DFT results

- K2Ga3 (I4/mmm, tetragonal): r2SCAN bulk modulus 27 GPa
- monoclinic Cu2SiS3 (Cc, monoclinic): HSE06 lattice thermal conductivity along a at 300 K by the Boltzmann equation in HSE06 3.02 W/(m K), lattice thermal conductivity along b at 300 K by the Boltzmann equation in HSE06 2.47 W/(m K), lattice thermal conductivity along c at 300 K by the Boltzmann equation in HSE06 3.06 W/(m K), free path beyond which half of the heat is carried at 300 K by the Boltzmann equation in HSE06 94.8 nm, mean lattice thermal conductivity with one isotope of each element at 300 K by the Boltzmann equation in HSE06 2.78 W/(m K), share of the heat-carrying phonons' scattering that is by four-phonon collisions at 300 K by the Boltzmann equation in HSE06 14.8 %; vs experiment: thermal conductivity = 1.2 W/(m K) (low-temperature allotrope, polycrystal, 298 K)
- BiGa2S4 (P4/nnc, tetragonal), temperature: 600, bands: hse06, doping: 19: Boltzmann transport at a constant relaxation time (r2SCAN's bands fitted to HSE06's, with spin-orbit coupling) Seebeck coefficient with 10¹⁹ electrons per cm³ at 600 K from the bands alone -497 μV/K, conductivity mass with 10¹⁹ electrons per cm³ at 600 K 4.87 mₑ, complexity factor with 10¹⁹ electrons per cm³ at 600 K 0.3, peak power factor with electrons at 600 K for 10 fs 6.4 μW/(cm K²), peak power factor with electrons at 600 K for 10 fs along the best axis 7.4 μW/(cm K²), ratio of the best axis's peak power factor with electrons at 600 K to the worst axis's at that doping 1.2
- Sr4CaO5 (I4/m): r2SCAN shear modulus 63 GPa, Young's modulus 155 GPa
- BaSiN2 (Cmce, orthorhombic): Boltzmann equation in r2SCAN share of the lattice thermal conductivity that is tunnelling between modes at 300 K by the Boltzmann equation in r2SCAN 3.01 %, ratio of the best direction's lattice thermal conductivity to the worst's at 300 K by the Boltzmann equation in r2SCAN 2.59, lattice thermal conductivity in its worst direction at 300 K by the Boltzmann equation in r2SCAN 3.85 W/(m K), mean width of the phonons, as a share of their frequency, at 300 K by the Boltzmann equation in r2SCAN 1.28 %, mean lattice thermal conductivity in r2SCAN at 300 K 7.64 W/(m K)
- Ag2In2Te3S (C2, monoclinic), (101) surface plane: r2SCAN+rVV10 surface energy 0.42 J/m2
- Er2O2Te (C2/c, monoclinic), (100) surface plane: r2SCAN (remark: may be polar) surface energy 1.70 J/m2
- alpha-cesium monoantimonide, temperature: 600, carriers: holes, doping: 19: r2SCAN mobility of holes at 600 K by AMSET along the second-best axis 0.0 cm²/(V s), share of polar phonons in the pure crystal's scattering of holes at 600 K 95 %, rate at which polar phonons scatter holes in the pure crystal at 600 K 533.6 per ps, mobility with 10¹⁹ holes per cm³ at 600 K by AMSET 2 cm²/(V s), conductivity with 10¹⁹ holes per cm³ at 600 K by AMSET 4 S/cm, peak power factor with holes at 600 K by AMSET along the best axis 12.3 μW/(cm K²)
- Zr5N6 (C2/m, monoclinic): PBEsol phonon-limited resistivity at 300 K along the best direction 28.85 μΩ cm, ratio of the highest to the lowest resistivity by direction 1.31, phonon-limited resistivity at 77 K by Ziman's formula 2.40 μΩ cm, rise of the phonon-limited resistivity with temperature at 300 K 0.457 % per K, Drude lifetime of the electrons at 300 K 6.9 fs, plasma energy in PBEsol 4.63 eV
- Y3HfN4 (C2/m, monoclinic): r2SCAN density 7.60 g/cm³, energy above competing phases 2 meV/atom, cohesive energy 6.71 eV/atom, states at Fermi level 0.15 per eV per atom
- elpasolite-type K2NaGaF6 (Fm-3m, cubic): HSE06 theoretical least direct gap 8.71 eV
- Co3PtO6 (P2/m, monoclinic): r2SCAN net magnetic moment 0.10 μB/atom
- MgInAlSe4 (I-4, tetragonal): HSE06 theoretical least direct gap 2.91 eV
- ZnSnAsP (I2_12_12_1, orthorhombic): HSE06 theoretical least direct gap 1.20 eV
- CrB-type HfAl, (001) surface plane: r2SCAN work function 3.94 eV
- ZrPd7 (P4/mmm, tetragonal), start: r²SCAN: G₀W₀@r2SCAN lifetime of electrons at 2 eV by G0W0 11.4 fs, inelastic mean free path of electrons at 2 eV by G0W0 2.8 nm, lifetime of holes at 2 eV by G0W0 2.7 fs, inelastic mean free path of holes at 2 eV by G0W0 0.7 nm, inelastic mean free path of electrons at 5 eV by G0W0 1.6 nm
- GdZnSi3 (I4mm): Meep, on r2SCAN+rVV10 wire-grid extinction ratio at 193 nm 12.0 dB, wire-grid transmittance at 193 nm 30 %
- rock-salt GaTe (Fm-3m): r2SCAN volume 25.1 Å³/atom; vs experiment: GaTe (C2/m): volume = 29.94 Å³/atom (diffraction)
- Ag2CdSiTe4 (I-42m, tetragonal): strained cells' stresses (r2SCAN+rVV10) longitudinal modulus, as AMSET was given it 66 GPa
- Fe3Al13 (R3c, rhombohedral), (0001) surface plane, no spin: r2SCAN surface energy 1.53 J/m2
- CsRe3O6F10 (P-1): r2SCAN shear modulus 5 GPa, Young's modulus 14 GPa
- CaOs2Al10 (Cmcm, orthorhombic): G₀W₀@r2SCAN lifetime of electrons at 2 eV by G0W0 12.5 fs, inelastic mean free path of electrons at 2 eV by G0W0 4.2 nm, inelastic mean free path of electrons at 5 eV by G0W0 1.0 nm, lifetime of holes at 2 eV by G0W0 7.4 fs, inelastic mean free path of holes at 2 eV by G0W0 2.02 nm
- ErMnAl (Imma, orthorhombic), (013) surface plane: r2SCAN surface energy 1.45 J/m2
- sulvanite copper niobium selenide (P-43m, cubic), wavelength: 355, thickness: 2000, diameter: 80, bias: 5, gap: HSE06, bands: semilocal, electron mobility: 22, hole mobility: 50: a photodiode's simulation (drift-diffusion from r2SCAN+rVV10 and HSE06, with an input set by hand) (remark: with an input set by hand) photodiode bandwidth 3.02 GHz, quantum efficiency at 355 nm 100 %, bandwidth-efficiency product 3.02 GHz, saturation current density 136.1 A/cm²